Within r2SCAN+rVV10, I$_8$In$_2$Sr (space group C2, monoclinic) is found to have a formation energy from the elements of -0.95 eV per atom.
Ba2MnO4 (space group I4/mmm) was studied in PBEsol+DMFT at 600 K, where its spectral weight on magnetic ions normalised to the total at the poorer edge of the DMFT energy gap, assigned 0 if there is no gap or a broad band sets it equals 54 % and its mean long-time local moment on manganese in dynamical mean-field theory equals 2.97 μ_B.
Within DFT-HSE06, Hf$_5$K$_4$O$_{12}$ (space group P$\bar{3}$m1, trigonal) is found to have a calculated smallest direct band-gap energy E$_g$,dir of 4.73 eV.
Within diffusion Monte Carlo on cohesion (with LDA's fixed nodes), F$_2$Sr$_2$Te (space group I4/mmm, tetragonal) is found to have a diffusion Monte Carlo cohesive energy of 4.89 eV per atom.
Co3Ga (space group P63/mmc) was studied in DFT-r2SCAN, where its atomic volume equals 11.4 Å³/atom.
CoGe$_4$Mn$_3$Pr$_2$ (space group P$\bar{4}$m2, tetragonal) was studied in DFT-r2SCAN (remark: 4f moments left out), where its magnetic moment equals 0.45 μB per atom.
Within DFT-HSE06, LiGaO2 (space group Pna21) is found to have a calculated energy gap of 5.09 eV. As measured, LiGaO2 (Pna21) has an optical gap of 5.6 eV (at an unstated temperature, on a sample made by ion exchange).
Within r2SCAN with spin-orbit coupling, self-consistent, B$_6$Mn$_2$Y (space group Immm, orthorhombic) is found to have a MAE per unit volume K in r2SCAN with self-consistent spin-orbit coupling of 0.19 MJ/m³ and a MAE per magnetic atom (r2SCAN, self-consistent) of 0.048 meV.
Within r2SCAN+U, CoCu$_2$O$_5$Si (space group C2/c, monoclinic) is found to have a mass per unit volume of 5.07 g/cm3 and an energy above the convex hull of competing phases of 207 meV atom⁻¹.
Au2Bi (space group Fd-3m) was studied in DFT-r2SCAN, where its mass per unit volume equals 15.49 g/cm3, its energy above the convex hull of competing phases equals 27 meV atom⁻¹, its E$_{coh}$ per atom equals 3.02 eV per atom and its D(E$_F$) equals 0.21 per eV per atom. Experiment gives Au2Bi (Fd-3m) a density of 15.46 g/cm³ (maldonite, directly measured).
AgI$_4$K$_5$ (space group I4/mmm, tetragonal) was studied in DFT-r2SCAN, where its mass per unit volume equals 3.05 g/cm3, its energy above the convex hull of competing phases equals 50 meV atom⁻¹ and its E$_{coh}$ per atom equals 2.53 eV per atom.
CaO$_7$V$_3$ (space group Pnma, orthorhombic) was studied in DFT-r2SCAN, where its mass per unit volume equals 3.54 g/cm3, its energy above the convex hull of competing phases equals 10 meV atom⁻¹ and its E$_{coh}$ per atom equals 6.11 eV per atom.
Within DFT-r2SCAN, CeNa$_6$O$_5$ (space group I4mm, tetragonal) is found to have a mass per unit volume of 3.51 g/cm3, an energy above the convex hull of competing phases of 5 meV atom⁻¹ and an E$_{coh}$ per atom of 4.06 eV per atom.
CaSbO2I (space group P21/m) was studied in r2SCANh, where its calculated smallest direct band-gap energy E$_g$,dir equals 4.30 eV, its mass per unit volume equals 4.81 g/cm3 and its energy above the convex hull of competing phases equals 15 meV atom⁻¹.
Within DFT-r2SCAN, the AlLaPd$_2$Zn (100) surface (space group P4/nmm, tetragonal) is found to have a surface energy of 1.16 J/m2.
Bi$_2$O$_5$V (space group Ama2, orthorhombic) was studied in r2SCAN+U (remark: not an altermagnet), where its current spin polarization along the optimal direction equals 0.00 %, its max. AM spin splitting equals 0.00 eV and its average altermagnetic spin splitting equals 0.000 eV.
YMn2GeC (space group Cmcm) was studied in DFT-r2SCAN, where its shear modulus equals 70 GPa and its modulus of elasticity equals 169 GPa.
Within DFT-r2SCAN, CuMoTi$_2$ (space group P4/mmm, tetragonal) (remark: the crystal is unstable) is found to have an energy release (−ΔE) on reactive uptake of H$_2$ of 1.61 eV per molecule.
Within DFT-r2SCAN, C$_3$Ho$_2$Ta$_2$ (space group C2/m, monoclinic) is found to have a formation energy from the elements of -0.65 eV per atom.
CuNaS$_2$ (space group Pnnm, orthorhombic) was studied in r2SCAN+rVV10, where its magnetic moment equals 0.00 μB per atom.
Within PBEsol+DMFT at 600 K, Ba4FeNbO8 (space group P21/c) is found to have a magnetic-ion contribution to the states at the poorer edge of that gap of 0.00 %.
Within DFT-r2SCAN, NdMnSi2 (space group Cmcm) (remark: 4f moments left out) is found to have a largest site-resolved magnetic moment of 3.24 μ_B, a volume magnetization μ$_{0M}$ of 0.00 T, a magnitude of the spin polarisation of the Fermi-level density of states of 0.00 % and a ferromagnetic stabilization energy relative to the lowest competing magnetic order of -49 meV per magnetic atom. When it is measured, the ordered moment is 2.29 μB (TbFeSi2 type, for Mn, neutron diffraction) and the net moment is 1.02 μB/atom (extrapolated to infinite field, at 4.2 K, by magnetic measurements, on a polycrystal).
Within DFT-r2SCAN, the (110) surface of Ti2NbPd (space group P4/mmm) is found to have an electron work function of 4.20 eV.
Within DFT-r2SCAN, Ga$_2$Gd$_3$Ni$_6$ (space group Im$\bar{3}$m, cubic) is found to have an energy of the lowest non-altermagnetic order relative to the lowest altermagnetic order of -31.0 meV per magnetic atom.